r2SCAN gives ordered Sr₀.₅Ca₀.₅S₀.₅Se₀.₅ (R3m) a calculated min. direct gap of 3.308 eV. LDA gives ordered Cs₀.₅K₀.₅LiSe (P4mm) a mean atomic volume of 25.3 Å3/atom. In experiments on unstrained MgO (rock salt, Fm-3m), the band gap is 7.83 eV. HSE06 gives MgO (magnesium oxide) (P3m1) (sheared by +1.2% between the [11̄00] and [112̄0] axes) a calculated min. direct gap of 5.218 eV. PBEsol+U predicts that ordered Mg₀.₆Zn₀.₄S₀.₆Se₀.₄ (R3m) has a mean atomic volume of 22.2 Å3/atom. GFN1-xTB (tight binding) predicts that graphite (carbon) (P6₃/mmc) (ε_[11̄00] = +2%, uniaxial) has a lowest zone-center optical phonon frequency (negative if imaginary) of 22.74 cm⁻¹. PBEsol gives the In-Ag-Sn compound InAg₄Sn (C2/m) (keeping the AuAg₄Sn lattice) a lowest zone-center optical phonon frequency (negative if imaginary) of 68.25 cm⁻¹. SevenNet-0 (machine-learned potential) predicts that Na₃H₂F (I4/mmm) has a mean atomic volume of 13.3 Å3/atom. LDA predicts that Au2CuAgIn8 (I4/mmm) has an electronic density of states near the Fermi level (within about 0.4 eV) of 0.341 states/eV per atom.